Computed values

PET-OMAD-S (machine-learned potential) gives Zn2SnGeAs4 (I-4) (superlattice period 1 + 1) (remark: doubtful: a label or description may not fit the structure that was computed) a volume of 23.7 Å³ per atom.

r²SCAN+D3(BJ) predicts that HfZrSSe3 (Pm) has a volume of 24.7 Å³ per atom.

PET-OMat-S (machine-learned potential) predicts that MoNi3Cu2Pd2 (Pm) (superlattice period 2 + 2) has a volume of 12.8 Å³ per atom.

DFT (r2SCAN) predicts that SnMgSeTe (P63mc) has a volume of 31.9 Å³ per atom.

DFT-PBEsol predicts that LN-type zinc metastannate has a volume of 11.2 Å³ per atom.

DFT-PBEsol gives Tl2Al2P2SbAs (Pmm2) (superlattice period 1 + 1) a volume of 26.5 Å³ per atom.

DFT-PBEsol predicts that cubic potassium cadmium fluoride (Pm-3m) has a volume of 16.9 Å³ per atom. Experiment gives KCdF3 (Pnma) a volume of 16.13 Å³/atom (diffraction).

HSE06+D3(BJ) gives TaNbSe2S2 (Cm) (superlattice period 1 + 1) a volume of 19.3 Å³ per atom.

hybrid DFT (HSE06) gives CrMnAsP (Pm) (superlattice period 1 + 1) (remark: doubtful: it relaxed to a cell whose proportions differ from the given one's by over 8%) a volume of 16.7 Å³ per atom.

DFT-PBEsol gives Li2AgAuP4 (P1) (1 + 1 superlattice) a volume of 17.1 Å³ per atom.

SevenNet-l3i5 (machine-learned potential) predicts that Ga2AlInO4 (R-3m) (superlattice period 2 + 2) has a volume of 12.9 Å³ per atom.

rev-vdW-DF2 predicts that Sn2SeS (Pm) (1 + 1 superlattice) has a volume of 25.7 Å³ per atom.